- Ti₂MnRu in No. 123: PBE elastic tensor component C12 111.1 GPa, elastic tensor component C13 106.2 GPa, elastic tensor component C33 362.5 GPa, elastic tensor component C44 66.02 GPa, largest on-site spin moment 0.714 μ_B, Poisson's ratio νH in the Hill approximation 0.303
- Y₂ScInN₄ in No. 160: SevenNet-l3i5 (machine-learned potential) elastic tensor component C44 80.10 GPa
- α-Ti: LDA average volume per atom 16.2 A^3/atom [experiment: volume = 17.64 Å³/atom (diffraction)]
- Hg5S3Se2 in I-4m2: Stillinger-Weber (force field) (remark: without LO-TO splitting) top zone-centre optical mode 344 cm^-1
- InGa₂Bi₃ in No. 119, +2% biaxial strain parallel to (001): PBE out-of-plane strain normal to (001) -2.222 %
- RbNaH₂O₂ in No. 6: MACE-MPA-0 (machine-learned potential) Voigt–Reuss–Hill shear modulus 4.79 GPa, Hill-averaged Young's modulus 12.75 GPa, Poisson's ratio νH in the Hill approximation 0.331, polycrystalline longitudinal sound velocity 2.901 km/s, polycrystalline transverse sound velocity 1.459 km/s, θD^el 187.6 K
- TiV₂NbO₈ in No. 65: r²SCAN (remark: doubtful: it includes the strain energy of another functional's geometry) ΔEf -2.92 eV atom⁻¹
- Al₆NAs₅ in No. 156: PET-OMat-S (machine-learned potential) lowest Γ-point phonon frequency excluding acoustic modes (imaginary reported as negative) 36.29 cm^-1
- Ca₂SnSe₆O, 2D form: PBEsol+D3(BJ) (remark: doubtful) ionization potential 6.03 eV
- Sc2AlN3 in Immm, -1.5% biaxial strain in the (001) plane: LDA calculated Eg^dir 1.329 eV
- K₂SeBr₆ in No. 225, ε_[110] = +0.5%, uniaxial: r²SCAN (remark: doubtful) electron band mass 0.36 mₑ
- CrCoSeTe in No. 156: MACE-MPA-0 (machine-learned potential) elastic tensor component C44 29.44 GPa, Poisson's ratio νH in the Hill approximation 0.344, polycrystalline longitudinal sound velocity 3.900 km/s, polycrystalline transverse sound velocity 1.901 km/s, θD^el 241.5 K
- O3-type NaVS₂: PBEsol (remark: not the ground state; doubtful: the average over energy may be far from the value at the Fermi level itself, and can even change the other way) spin polarisation in the vicinity of the Fermi level 99.13 %
- SnSi₁₁ in No. 8, ε_[001] = -2.25%, uniaxial: GFN1-xTB (tight binding) directional harmonic mean hole mass ⟨1/mh*⟩⁻¹ 0.268 mₑ, strain energy Es 4.355 meV/atom, σ (uniaxial, tension positive) -2.752 GPa
- BaHg in No. 221, +2% biaxial strain parallel to (001): PBE+D4 lowest Γ-point phonon frequency excluding acoustic modes (imaginary reported as negative) 68.62 cm^-1
- La₂Ru₆InSi₃ in No. 25, ε_[001] = -3%, uniaxial: PBE electronic density of states near the Fermi level (within about 0.4 eV) 0.828 states/eV per atom